- TlBiSe2 (R-3m): r2SCAN+rVV10 average volume per atom 29.5 Å³ per atom
- ScTi3O6 (C2/c): r2SCAN+U average volume per atom 11.3 Å³ per atom
- CrSeI (I41md): r2SCAN+rVV10 average volume per atom 25.9 Å³ per atom
- Hg2Te (R3m): r2SCAN+rVV10 average volume per atom 32.0 Å³ per atom
- Ge2MoO7 (Cmmm): r2SCAN+rVV10 average volume per atom 11.4 Å³ per atom
- PuCuHg (Imma): r²SCAN average volume per atom 20.8 Å³ per atom
- Mo2Sb3P2 (Pmmm): r2SCAN+rVV10 average volume per atom 21.2 Å³ per atom
- Mn4Si7 (P-4c2), non-spin-polarized: r²SCAN average volume per atom 11.6 Å³ per atom [lab value: Mn4Si7 (P-4c2): volume 12.16 Å³/atom (diffraction)]
- V2MoO7 (P-1): r2SCAN+U+rVV10 average volume per atom 12.2 Å³ per atom
- Fe3O4 (P21/m): r2SCAN+U average volume per atom 11.0 Å³ per atom [lab value: Fe3O4 (Fd-3m): volume 10.56 Å³/atom (diffraction)]
- Co2Rh (Pnma): r²SCAN average volume per atom 12.1 Å³ per atom
- MnScCrTe4 (Imma): r2SCAN+rVV10 average volume per atom 28.8 Å³ per atom